DFT results

DFT-PBEsol predicts that Cd7S3Te4 (Imm2) has a volume of 30 Å³/atom.
DFT-r2SCAN gives Mg4SnGeO8 (F-43m) a volume of 11 Å³/atom.
PET-OMAD-S (machine-learned potential) gives lanthanum platinum gallium nitride (LaPtGaN) (P4/nmm) a volume of 17 Å³/atom.
optB88-vdW gives cadmium magnesium sulfide (CdMgS2) (Pmn2_1) (uniaxial [001] strain of +1.2%) a volume of 24 Å³/atom.
DFT-r2SCAN predicts that barium metastannate (Cmcm) has a volume of 15 Å³/atom. Experimentally, BaSnO3 (Pm-3m) has a volume of 13.87 Å³/atom (diffraction).
MACE-MPA-0 (machine-learned potential) gives Mg3Zn4S5Se2 (R3m) a volume of 23 Å³/atom.
MACE-MPA-0 (machine-learned potential) gives InGaAl2Sb3As (Cm) a volume of 24 Å³/atom.
DFT-r2SCAN gives zinc cadmium aluminum selenide (ZnCd2Al2Se6) (P1) a volume of 26 Å³/atom.
GFN1-xTB (tight binding) predicts that 2H-niobium(IV) sulfide (remark: doubtful: it relaxed to a cell whose proportions differ from the given one's by over 8%) has a volume of 16 Å³/atom.
MACE-MPA-0 (machine-learned potential) gives NaCuHgSnS4 (I-4) a volume of 25 Å³/atom.
DFT-r2SCAN predicts that indium gallium aluminum phosphide (InGaAl2P4) (P-42m) (uniaxial [001] strain of +1.6%) has a volume of 22 Å³/atom.
DFT (LDA) predicts that titanium(III) nitride has a volume of 9 Å³/atom. When TiN (Fm-3m) is measured, the volume is 9.49 Å³/atom (diffraction).
DFT-HSE06 gives InAl4N2P3 (R3m) (under biaxial strain of +1% in the (10-10) plane) a volume of 17 Å³/atom.
DFT-r2SCAN gives tungsten tantalum vanadium carbide (WTa2VC3) (R3m) a volume of 11 Å³/atom.
DFT-PBEsol predicts that cobalt niobium silicide (Co2NbSi2) (I4/mmm) (under biaxial strain of +1.6% in the (100) plane) has a volume of 13 Å³/atom.
optPBE-vdW predicts that intermetallic Hf2TaCu (P4/mmm) has a volume of 19 Å³/atom.
r2SCAN+SOC predicts that V4Nb3 (I4/mmm) has a volume of 15 Å³/atom.
DFT-PBEsol gives strontium nickel fluoride (SrNiF6) (R-3m) (P = 4 GPa) a volume of 11 Å³/atom. When SrNiF6 (R-3m) at ambient pressure is measured, the volume is 12.02 Å³/atom (diffraction).
DFT-PBEsol gives In4AlN4Sb (R3m) a volume of 17 Å³/atom.
TM gives YIn4N5 (I-4m2) a volume of 16 Å³/atom.
DFT-r2SCAN gives rubidium magnesium cadmium fluoride (Rb2MgCdF6) (Fm-3m) a volume of 15 Å³/atom.
DFT (LDA) predicts that Na2CuPS4 (I-4) (remark: doubtful: it relaxed to a cell whose proportions differ from the given one's by over 8%) has a volume of 20 Å³/atom.
SCAN gives delafossite PtCoO2 (under biaxial strain of +1.2% in the (0001) plane) a volume of 10 Å³/atom.
DFT-r2SCAN gives cesium gallium selenide (CsGaSe2) (C2) a volume of 39 Å³/atom.